PBEsol run on PdAu₅In₂ (Pmm2, no. 25) finished: theoretical E_gap = 0.0 eV
r²SCAN+rVV10 run on RuCo₃Si₈ (Cmmm, no. 65), under 4 GPa pressure finished: theoretical E_gap = 0.0 eV
GW (G0W0 from r²SCAN) run on Mg₂GaAl₃O₈ (R3m, no. 160) finished: theoretical E_gap = 6.6 eV
r2SCAN run on RuFeP2 (P21/m) finished: theoretical E_gap = 0.0 eV
HSE06@PBE run on SnHgSe₂, sheet finished: theoretical E_gap = 0.9 eV
r²SCAN+D3(BJ) run on VPtSe2Te2 (P3m1) finished: theoretical E_gap = 0.0 eV
r²SCAN+D3(BJ) run on SO₃ (P4̄2₁c, no. 114) finished: theoretical E_gap = 6.2 eV
PBEsol run on AgAlS2 (P3m1), +0.5% uniaxial strain along [11-20] finished: theoretical E_gap = 1.7 eV; vs expt.: unstrained AgAlS2 (chalcopyrite, I-42d): band gap 3.13 eV
HSE06 run on In₂Al₄As₃P₃ (P3m1, no. 156), (0001)-plane biaxial strain: -0.75% finished: theoretical E_gap = 1.4 eV
HSE06 run on orthorhombic antiperovskite Ca₃SiO (Pnma, no. 62), -0.75% strain applied along the [100] axis finished: theoretical E_gap = 0.6 eV; vs expt.: unstrained Ca3SiO (Pnma): band gap 0.87 eV (powder, diffuse reflectance)
PBEsol run on Ca₂Cu₂AsSb (Pmma, no. 51) finished: theoretical E_gap = 0.0 eV
HSE06 run on WO3 (Pm-3m), at 10 GPa finished: theoretical E_gap = 1.8 eV; vs expt.: WO3 (P21/c): band gap 2.7 eV (n-type)